## ordered W<sub>0.5</sub>Mo<sub>0.5</sub>Se<sub>2</sub> (Pmma, orthorhombic)
HSE06@PBE results
calculated smallest direct gap: 1.583 eV
measured: W0.5Mo0.5Se2 (alloy, P63/mmc): smallest direct gap = 1.56 eV (optical absorption at room temperature)

## In<sub>2</sub>GaSb<sub>3</sub> (100) surface (I-4m2, tetragonal), 6.9 Å thick film
DFT (PBE) results
calculated smallest direct gap: 0.317 eV